O4SbTi in P-1 | r2SCAN meta-GGA | V/N: 12 Å3/atom
delafossite AlAuO2 in R-3m | HSE06 hybrid DFT | V/N: 11 Å3/atom
O2Ti5 in C2/c | r2SCAN+rVV10 | V/N: 13 Å3/atom
LiBe2GaSe4 in I-42m | r2SCAN+rVV10 | V/N: 20 Å3/atom
CuGd3O6 in Ia-3 | r2SCAN+U | V/N: 14 Å3/atom
ScTiN2 in R-3m | r2SCAN meta-GGA | V/N: 10 Å3/atom
CdTe3Zn2 in Cc | HSEsol | V/N: 30 Å3/atom
Li2MgO4Ti in C2 | HSE06 hybrid DFT | V/N: 9 Å3/atom
Hf2NTi in P63/mmc | r2SCAN meta-GGA | V/N: 16 Å3/atom
Cd2OZr3 in P4132 | r2SCAN+rVV10 | V/N: 18 Å3/atom
AlN3Ti4 MAX phase | r2SCAN meta-GGA | V/N: 11 Å3/atom [expt.: volume = 11.33 Å³/atom (diffraction)]
GeMgNa2Te4 in I-4 | r2SCAN+rVV10 | V/N: 34 Å3/atom
Ba2CoO6Te in C2/m | HSE06 hybrid DFT | V/N: 14 Å3/atom
Bi3Ca3Pd2 in Cmcm | r2SCAN meta-GGA | V/N: 26 Å3/atom
AlIrMg2 in F-43m | r2SCAN meta-GGA | V/N: 16 Å3/atom
Tb2MgS4 in I-42d | r2SCAN meta-GGA | V/N: 21 Å3/atom